According to DFT-r2SCAN, triclinic Cu3Li3O8V2 (P1) has a volume per atom of 10.9 Å³ per atom. According to DFT (HSE06), rhombohedral AgF3Mn (R-3c) (start: HSE06) has a HSE06 band gap before the G0W0 quasiparticle correction of 2.80 eV. At the DFT-HSE06 level, Li2CO3 (Cmc21) shows a computed E_gap of 7.32 eV. In the lab, Li2CO3 (C2/c) shows an optical gap of 7.5 eV (roughly, between 7.1 and 7.6 eV by the onset's assumed shape, at 295 K, by reflection electron energy loss spectroscopy). At the DFT-r2SCAN level, tetragonal YOCl (P4/nmm) shows an E_f of -3.42 eV per atom. Experimentally, YOCl (P4/nmm) has a formation enthalpy of -1020 kJ/mol, or -3.53 eV/atom (powder, 298 K, oxide melt drop solution calorimetry). At the rev-vdW-DF2 level, triclinic ordered NI0.5Br0.5O3 (P1) shows a computed smallest direct gap of 1.79 eV. According to DFT-r2SCAN, Ce3Ni6Si2 (Im-3m) has a volume per atom of 15.3 Å³ per atom. When it is measured, the volume is 15.80 Å³/atom (diffraction). According to r2SCAN+rVV10, orthorhombic AsIrTe (Pca21) has a volume per atom of 19.7 Å³ per atom. According to DFT-HSE06, monoclinic BiO4Os (C2/c) has a computed E_gap of 1.44 eV. At the r2SCAN+U+rVV10 level, trigonal FeI4Ti (P-3m1) shows a volume per atom of 33.3 Å³ per atom. At the DFT-HSE06 level, AuTeBr7 (P-1) shows a computed smallest direct gap of 1.98 eV. According to DFT-r2SCAN, MgW3N6 (P63/mmc) has a B_0 of 326 GPa. At the DFT-r2SCAN level, tetragonal CoH4Ti (P4/mmm) shows a total magnetic moment per atom of 0.08 μB per atom. At the DFT-r2SCAN level, tetragonal Ba2O6PdW (I4/mmm) (no spin) shows an E_f of -2.41 eV per atom. According to DFT (LDA), rhombohedral H7Zr6 (R3m) has a computed E_gap of 0.00 eV. At the r2SCAN+rVV10 level, rhombohedral lead selenide (PbSe) (R3) shows a volume per atom of 36.0 Å³ per atom. When PbSe (Fm-3m) is measured, the volume is 28.67 Å³/atom (298 K, diffraction). At the DFT-r2SCAN level, Cs10Cu9Br6Cl14 (Cmm2) shows a total magnetic moment per atom of 0.00 μB per atom. According to vdW-DF-cx, trigonal ClTiZr (P-3m1) has a total magnetic moment per atom of 0.00 μB per atom. According to DFT-r2SCAN, NaScO2 (P63/mmc) has a volume per atom of 11.5 Å³ per atom. When NaScO2 (R-3m) is measured, the volume is 11.77 Å³/atom (diffraction). According to PBE+U, CdMnV2O6 (Pmma) has a computed smallest direct gap of 2.13 eV. At the G₀W₀@r2SCAN, before the exciton level, orthorhombic BBO (BaB2O4) (Pnnm) shows a computed G0W0 band gap without excitonic effects of 7.85 eV. At the r2SCAN+U level, orthorhombic Cr2F7H (Aem2) shows an E_f of -2.75 eV per atom. At the DFT-r2SCAN level, trigonal BeC4ScTa3 (P3m1) shows a volume per atom of 10.8 Å³ per atom. At the DFT-PBE level, hexagonal BCrW (P-62m) shows a crystal density of 12.62 g/cm^3, an E_coh per atom of 6.61 eV per atom and a density of states at the Fermi energy of 0.45 per eV per atom. At the DFT-r2SCAN level, trigonal FeNaNiO3 (P3m1) shows a crystal density of 5.08 g/cm^3 and an E_coh per atom of 4.65 eV per atom. According to DFT-r2SCAN, rhombohedral Fe4Pt (R-3m) has a crystal density of 10.91 g/cm^3, a ΔE vs. competing phases of 8 meV/atom, an E_coh per atom of 5.04 eV per atom and a density of states at the Fermi energy of 0.49 per eV per atom. At the DFT-r2SCAN level, rhombohedral F6HfPb (R-3m) shows a crystal density of 7.23 g/cm^3, a ΔE vs. competing phases of 82 meV/atom and an E_coh per atom of 5.27 eV per atom. At the r2SCAN+U level, monoclinic Mg4MnO5 (C2/m) shows an E_f of -2.81 eV per atom. According to DD-r2SCANH with spin-orbit coupling, monoclinic rubidium oxide (Rb2O) (P21/c) has a minimum direct energy gap less the fundamental gap with the dielectric-dependent hybrid DD-r²SCANH of 0.00 eV. According to r2SCAN+rVV10, tetragonal Bi2CuI3O2 (P4/nmm) has a crystal density of 7.46 g/cm^3, a ΔE vs. competing phases of 7 meV/atom and an E_coh per atom of 3.27 eV per atom. At the DFT-r2SCAN level, orthorhombic CsCuPRb (Ama2) shows an E_f of -0.39 eV per atom. At the DFT-r2SCAN level, rhombohedral K5O3Rb (R-3m) shows an E_f of -1.14 eV per atom. According to r2SCAN+rVV10, monoclinic Eu2Se4Si (P21) has a computed smallest direct gap of 0.31 eV.